Task: estimate the r²SCAN result for FeCoSi (space group Pnma).
Answer: bulk modulus 187 GPa

When MgSiN2 (Pna21) is measured, the thermal conductivity is 23 W/(m K) (polycrystal, 300 K).
Q: What does GGA-PBEsol give for orthorhombic magnesium silicon nitride (space group Pna2₁) (temperature: 300, grain: 1000)?
A: The largest principal value of the PBEsol BTE lattice thermal conductivity tensor at 300 K is 55.08 W/(m K), the average lattice thermal conductivity of the isotopically pure crystal at 300 K (BTE, PBEsol) is 54.80 W/(m K), the 4ph share of the total scattering rate of heat-carrying phonons in a PBEsol phonon BTE calculation at 300 K is 2.3 %, the phonon mean free path at 50% cumulative lattice thermal conductivity at 300 K (BTE, PBEsol) is 195.1 nm, the κL along a at 300 K (PBEsol, phonon BTE) is 48.03 W/(m K) and the PBEsol phonon thermal conductivity in the b direction at 300 K from Boltzmann transport theory is 55.08 W/(m K).

Q: What does r²SCAN give for CaCu5-type GdFe5 (space group P6/mmm)?
A: The theoretical density is 7.98 g cm⁻³, the signed distance to the hull of all other phases (positive above) is 9 meV atom⁻¹, the cohesive energy (E_coh) is 4.55 eV per atom and the electronic density of states at the Fermi level N(EF) is 0.72 per eV per atom.

Experimentally, CuFeO2 (R-3m) has a formation enthalpy of -127.3 kcal/mol, or -1.38 eV/atom (single crystal, 298 K).
Task: estimate the r²SCAN+U result for delafossite copper(I) ferrite.
Answer: ΔHf -1.26 eV per atom

Q: What does r²SCAN's bands fitted to HSE06's (with spin-orbit coupling) give for Ba5OS4 (space group R-3m) (temperature: 900, bands: hse06, carriers: electrons, doping: 19)?
A: The Eg used (HSE06+SOC) is 3.05 eV.

Q: What does the Boltzmann equation for a metal (on r²SCAN's electron-phonon coupling, with PBEsol's spin-orbit correction) give for InHgAc (space group C2/m)?
A: The electron MFP at 300 K (r²SCAN, incl. SOC correction if any) is 5.0 nm, the intrinsic (phonon-limited) resistivity ρe-ph at T = 300 K (r²SCAN plus SOC correction, if any) is 71.32 μΩ·cm, the ρ(300 K) for 8 nm × 8 nm wire (r2SCAN, SOC-corrected where applicable) is 90.9 μΩ·cm, the electron mean free time in the Drude model at 300 K is 8.2 fs, the resistivity along the most resistive direction divided by that along the least resistive (r²SCAN, any spin-orbit correction included) is 2.07 and the lowest principal value of ρe-ph at 300 K from r2SCAN with any correction for spin-orbit interaction is 56.87 μΩ·cm.

Task: estimate the r²SCAN+rVV10 result for RuPr₃Cl₃ (space group Pnma).
Answer: ΔHf -1.71 eV per atom

Task: estimate the HSE result for In₅AgSe₄S₄ (space group P4̄2m).
Answer: p-type Fermi surface complexity factor calculated with the HSE06 hybrid functional 6.3, minimum effective mass of holes over all directions at the HSE06 level 0.76 mₑ, HSE06 minimum direct VB1–VB2 splitting near the VBM 0.01 eV, assured hole Fermi surface complexity factor (HSE06) 5.4 and assured valence-band density of states effective mass at the HSE06 level 3.40 mₑ

Q: What does r²SCANh give for CaBiTaO5 (space group P21)?
A: The atomic volume is 13.9 A^3/atom.

Task: estimate the r²SCAN result for In₂ZnGeN₄ (space group I4̄2m).
Answer: lattice contribution to the thermal conductivity at 300 K, maximized over direction (Boltzmann equation, r2SCAN functional) 38.95 W/(m K), isotropic average of the lattice thermal conductivity tensor at 300 K without isotopic disorder (phonon Boltzmann equation, r2SCAN meta-GGA) 40.29 W/(m K), 4ph scattering rate Γ_4ph normalised by the total rate for heat-carrying modes at 300 K (BTE with r2SCAN force constants) 4.3 %, phonon mean-free-path at a normalised accumulated thermal conductivity of 0.5 at 300 K (Peierls–Boltzmann equation, r²SCAN) 204.4 nm, lattice thermal conductivity along the a axis at 300 K from the Boltzmann transport equation with r2SCAN 38.94 W/(m K) and b-axis κl at T = 300 K obtained by solving the BTE with the r²SCAN functional 38.94 W/(m K)

Task: estimate the r²SCAN result for Pd₅Sc₃ (space group Cmcm).
Answer: atomic volume 16.9 A^3/atom

Q: What does r²SCAN give for the (101) GaCo₄Fe₇ surface (space group P1̄)?
A: The surface energy per unit area is 2.42 J m⁻².